* VTi2C2 (space group C2/m): r²SCAN bulk modulus B_0 197 GPa
* Ag2CuLa (space group C2/c): r²SCAN N_5d(E_F) of La in states/(eV·La atom) 1.25, N_4f(E_F) of La in states/(eV·La atom) 0.12, N_3d(E_F) of Cu in states/(eV·Cu atom) 0.11, N_4d(E_F) of Ag in states/(eV·Ag atom) 0.045
* Fe2SiO4 (space group R-3): r2SCAN+U shear modulus 65.8 GPa, Young's modulus of elasticity 178 GPa, Poisson ratio (ν) 0.35, density ρ 4.82 g/cm^3, bulk modulus B 200 GPa, universal anisotropy index A^U 0.05; vs measured: Fe2SiO4 (Pnma): shear modulus = 51 GPa (300 K), Young's modulus = 141 GPa (296 K, from the bulk modulus and Poisson's ratio measured by Chung), Poisson's ratio = 0.332 (295 K, Voigt-Reuss-Hill average of measured elastic constants); Fe2SiO4 (fayalite (olivine), Pnma): density = 4.39 g/cm³; Fe2SiO4 (spinel, Fd-3m): bulk modulus = 192 GPa
* La4GeS2 (space group Cmcm): r2SCAN+rVV10 volume 28.6 Å3/atom
* K5AsO4F2 (space group Amm2): r²SCAN distance to the convex hull 33 meV per atom, energy of cohesion 3.88 eV per atom, density ρ 2.74 g/cm^3
* CeNiGe (space group P63/mmc): r²SCAN number of 4s electrons per germanium atom in filled states 1.3, DOS-weighted average of E − E_VBM over occupied Ge 4s states -8.57 eV, number of 4p electrons per germanium atom in filled states 3.0, DOS-weighted average of E − E_VBM over occupied Ge 4p states -2.35 eV
* Sr4As3 (space group Pbam): HSE calculated minimum direct band gap 1.37 eV, calculated E_gap with SO coupling 1.18 eV
* Ba3Ta2S7 (space group Cmmm): r2SCAN+rVV10 average partial charge on barium by Bader partitioning 1.50 e, average partial charge on tantalum by Bader partitioning 2.03 e, average partial charge on sulfur by Bader partitioning -1.22 e
* RbSbF6 (space group R-3): r²SCAN bulk-to-shear modulus ratio 1.73, longitudinal elastic wave velocity (v_l) 2.74 km s⁻¹, transverse wave speed c_T 1.56 km s⁻¹, average sound velocity 1.74 km s⁻¹, θ_D 205 K, minimum lattice thermal conductivity κ_min 0.51 W/(m K)
* Zn9Au2Zr3 (space group Immm): r²SCAN calculated E_gap with SO coupling 0.00 eV
* YPd2Sn2 (space group P4/nmm): r²SCAN bare plasma frequency ω_pl 5.14 eV, RMS Fermi velocity 6.64 ×10⁵ m/s, resistivity–mean free path product (ρλ) 13.1 ×10⁻¹⁶ Ω m², smallest intraband plasma frequency 4.80 eV, max. plasma freq. 5.31 eV, resistivity scaling figure of merit ρλ for the best axis 12.0 ×10⁻¹⁶ Ω m²
* Ir2RuFe (space group Pmmm): r²SCAN magnitude of the spin contribution to the iron magnetic moment in the presence of SOC 3.06 μ_B
* ScInP2O8 (space group I-4m2): r²SCAN number of 3p electrons per phosphorus atom in filled states 1.0, DOS-weighted average of E − E_VBM over occupied P 3p states -5.09 eV, number of 2p electrons per oxygen atom in filled states 5.0, DOS-weighted average of E − E_VBM over occupied O 2p states -2.75 eV
* FeMnMg6O8 (space group P4/mmm): r2SCAN+U electron density-of-states effective mass 0.35 m_e, effective density of states in the conduction band at 300 K 5.2e+18 per cm³, energy distance to the next-lowest conduction band with the same spin orientation 0.71 eV, hole effective mass m_p* 6.7 m_e, hole density-of-states effective mass 7.1 m_e, N_v at 300 K 4.8e+20 per cm³
* FeLaC2 (space group Amm2): r²SCAN d_NN(C–C) 1.40 Å, nearest-neighbour bond length d(Fe–C) 1.96 Å, nearest-neighbour bond length d(La–C) 2.77 Å
* PuLaCaO6 (space group P-31c): r2SCAN+U mean Ca Bader volume 11.9 Å3, mean La Bader volume 19.9 Å3, mean Pu Bader volume 13.0 Å3, mean O Bader volume 15.9 Å3
* AgSO4 (space group P-1): r²SCAN pressure coefficient of the band gap dE_g/dP 14.5 meV/GPa, calculated bandgap volume deformation potential α_V -0.37 eV, calculated dE_g^dir/d ln V -0.46 eV, volume dependence of the magnetic moment, ∂ln m/∂ln V -0.10, bulk modulus B 25.2 GPa
* Cu2PtPd (space group Cmmm): r²SCAN number of 4d electrons per palladium atom in filled states 9.5, DOS-weighted average of E − E_F over occupied Pd 4d states -2.53 eV, number of 5d electrons per platinum atom in filled states 9.2, DOS-weighted average of E − E_F over occupied Pt 5d states -3.01 eV, number of 3d electrons per copper atom in filled states 9.7, DOS-weighted average of E − E_F over occupied Cu 3d states -2.23 eV
* Al2GaZnSc4 (space group R-3m): r²SCAN reflectance (λ = 450 nm) 53 %, reflectance (λ = 550 nm) 58 %, reflectance (λ = 633 nm) 59 %, reflectance (λ = 650 nm) 60 %
* Pd4Al3Si (space group R3): r²SCAN average partial charge on palladium by Bader partitioning -1.49 e, average partial charge on aluminum by Bader partitioning 1.86 e, average partial charge on silicon by Bader partitioning 0.39 e
* AuTlBr2 (space group C2/m): r2SCAN+rVV10 volume 29.8 Å3/atom
* CuSnN2H12O6 (space group P-1): r2SCAN+rVV10 distance to the convex hull 17 meV per atom, energy of cohesion 3.76 eV per atom, density ρ 3.18 g/cm^3, energy of formation including the spin-orbit interaction -0.924 eV per atom
* ZnPr2BaO5 (space group I4/mcm): r²SCAN electron effective mass m* 0.76 m_e
* Nb4C2SbP (space group P-6m2): r²SCAN number of 5p electrons per antimony atom in filled states 3.4, DOS-weighted average of E − E_F over occupied Sb 5p states -3.97 eV, number of 3p electrons per phosphorus atom in filled states 3.6, DOS-weighted average of E − E_F over occupied P 3p states -4.18 eV